Calculated properties

We ran PBE+D3(BJ) on Sb₂SeTe₂ in No. 160 and found that its lattice parameter along the a axis is 4.193 Å, its unit-cell edge length c is 29.10 Å, its mass density is 6.496 g cm⁻³, its mean distance to the closest neighbouring atom is 2.953 Å and its average interlayer distance d is 9.699 Å.

When Mg substituting for Zn in CdZnO2 in P-4m2 (1 in 8) is calculated with PBEsol, the lattice parameter along the a axis is 3.356 Å, the unit-cell edge length c is 4.893 Å, the average nearest-neighbor distance at the 4-coordinate dopant site is 1.984 Å and the per-atom volume change ΔV/V0 is 0.097 %.

We ran PBEsol on CrSi₂ in No. 139 and found that its lattice parameter along the a axis is 3.052 Å, its unit-cell edge length c is 7.478 Å, its mass density is 5.156 g cm⁻³, its mean distance to the closest neighbouring atom is 2.450 Å and its shortest interatomic contact is 2.436 Å. When CrSi2 (C40, P6222) is measured, the density is 4910 kg/m³, or 4.91 g/cm³.

We ran LDA on an aluminum dopant on a boron site (Al(B)) (next to 2 B, 2 Co, 3 Fe and 2 Ni) in Fe₂CoNiB₄ in No. 6 (6.25% Al) and found that its lattice parameter along the a axis is 3.933 Å, its length of lattice vector b is 3.064 Å, its unit-cell edge length c is 5.135 Å, its average nearest-neighbor distance at the 9-coordinate dopant site is 2.195 Å and its per-atom volume change ΔV/V0 is 3.472 %.

We ran PBEsol on ordered Ga₀.₆₂₅Al₀.₃₇₅N in No. 8 and found that its lattice parameter along the a axis is 10.24 Å, its length of lattice vector b is 6.309 Å and its unit-cell edge length c is 7.486 Å.

When ordered Hf₀.₅Zr₀.₅C in No. 123 is calculated with LDA, the lattice parameter along the a axis is 3.259 Å, the unit-cell edge length c is 4.608 Å, the mass density is 9.964 g cm⁻³, the mean distance to the closest neighbouring atom is 2.304 Å and the shortest interatomic contact is 2.304 Å.

When H₅As₃O₁₀ in No. 2 is calculated with r2SCAN+D3(BJ), the lattice parameter along the a axis is 4.681 Å, the length of lattice vector b is 5.650 Å, the unit-cell edge length c is 7.123 Å, the mass density is 3.623 g cm⁻³, the mean distance to the closest neighbouring atom is 1.306 Å and the mean As–neighbor distance (4 nearest neighbors) is 1.739 Å. Experimentally, H5As3O10 (P-1) has a = 7.27, b = 5.7, c = 4.67 Å (on the paper's own axes).

We ran PBEsol on a nitrogen dopant on an oxygen site (N(O)) (site 3 of 3) in ordered Ba₀.₅Sr₀.₅TiO₃ in No. 38 (8.33% N) and found that its lattice parameter along the a axis is 7.920 Å, its length of lattice vector b is 5.592 Å, its unit-cell edge length c is 5.600 Å, its average nearest-neighbor distance at the 2-coordinate dopant site is 1.955 Å and its per-atom volume change ΔV/V0 is 0.678 %.

When As substituting for Se (site 4 of 4) in NbWS2Se2 in Pm (12.5% As) is calculated with PBE+D3(BJ), the lattice parameter along the a axis is 5.688 Å, the length of lattice vector b is 3.286 Å, the unit-cell edge length c is 12.26 Å, the average nearest-neighbor distance at the 3-coordinate dopant site is 2.560 Å and the per-atom volume change ΔV/V0 is -0.976 %.

We ran PBE on a sheet of Sb2Te3 and found that its lattice parameter along the a axis is 4.312 Å and its separation of the outermost nuclei along the surface normal is 7.418 Å.

When SrPbTi2O6 in P4mm is calculated with PBE, the lattice parameter along the a axis is 3.928 Å and the unit-cell edge length c is 8.184 Å.

We ran r2SCAN on Si5GeN8 in Pm and found that its lattice parameter along the a axis is 7.659 Å, its length of lattice vector b is 2.933 Å and its unit-cell edge length c is 7.684 Å.